DFT results

## HfSnO4 [P-4m2]
HSE06 results
calculated band gap: 3.2 eV

## ordered Ge0.125Si0.875C [R3m], -2% axial strain in the [0001] direction
GFN1-xTB (tight binding) results
calculated band gap: 2.1 eV

## ordered Hf0.75Ti0.25N [Pm-3m], (111) biaxial strain, ε = +2%
r2SCAN results
calculated band gap: 0.0 eV

## InBN2 [P3m1], pressurized to 6 GPa
PBE results
calculated band gap: 0.8 eV

## SrSn2As2 [R-3m]
revPBE+D3(BJ) results
calculated band gap: 0.0 eV

## VSn2S6 [P-3m1], -3% axial strain in the [11-20] direction
LDA results
calculated band gap: 0.0 eV

## InGa4As5 [Imm2], -1% biaxial strain in the (001) plane
mBJ results
calculated band gap: 0.9 eV
measured: Ga0.8In0.2As (alloy, F-43m): band gap = 1.13 eV (film, 300 K, direct, epitaxial single crystal on (100) GaAs, n = 1e17 to 1e18 cm-3, electroreflectance)

## W3GeV5 [Fmm2]
PBE results
calculated band gap: 0.0 eV

## BN [P-6m2]
HSE06@PBE results
calculated band gap: 5.6 eV
measured: optical gap = 6.04 eV (deep-UV cryogenic micro-photoluminescence of the exciton)

## NbMo2CrN4 [P2/m], +3% biaxial strain in (100), no Poisson relaxation
LDA results
remark: doubtful
calculated band gap: 0.0 eV

## ZrNbSi2 [Pmmm]
LAK results
calculated band gap: 0.0 eV

## AuInSn3 [Cc], -1% axial strain in the [001] direction
r2SCAN results
calculated band gap: 0.0 eV